Simulation summary

Task: estimate the hybrid DFT (HSE06) result for CdHfO3 (R-3) (+1.6% biaxial strain parallel to (10-10)).
Answer: lowest optical phonon at the zone centre (negative if imaginary) 95.94 cm⁻¹

Experiment gives TeO2 (P41212) an electronic permittivity of 5.38 (alpha, tetragonal paratellurite, single crystal, along c, 300 K, FT-IR reflectance), a refractive index of 2.26 (at 633 nm) and a size of the birefringence of 0.16 (paratellurite, single crystal, at 589 nm).
Task: estimate the DFT (r2SCAN) result for alpha-TeO2.
Answer: lowest optical phonon at the zone centre (negative if imaginary) 56.06 cm⁻¹, mean electronic relative permittivity 5.006, long-wavelength refractive index (mean over directions) 2.237 and birefringence (extraordinary less ordinary index) 0.142

Q: What does Stillinger-Weber (force field) give for Cd4SSe2Te (R3m)?
A: The lowest optical phonon at the zone centre (negative if imaginary) is 44.75 cm⁻¹.

Q: What does HSE06+D3(BJ) give for InGaS3 (Cmc21)?
A: The lowest optical phonon at the zone centre (negative if imaginary) is 44.69 cm⁻¹.

Q: What does DFT-PBEsol give for La2CdCuSi2 (P-6m2)?
A: The lowest optical phonon at the zone centre (negative if imaginary) is 47.41 cm⁻¹.

Q: What does HISS give for ScAlN2 (C2/m)?
A: The lowest optical phonon at the zone centre (negative if imaginary) is 212.0 cm⁻¹.

Q: What does DFT-PBEsol give for SiGe9 (I-4m2) (ε_[110] = +1.6%, uniaxial)?
A: The lowest optical phonon at the zone centre (negative if imaginary) is 61.13 cm⁻¹.

Q: What does DFT (r2SCAN) give for Hf3Sn (Pm-3m)?
A: The lowest optical phonon at the zone centre (negative if imaginary) is 120.5 cm⁻¹.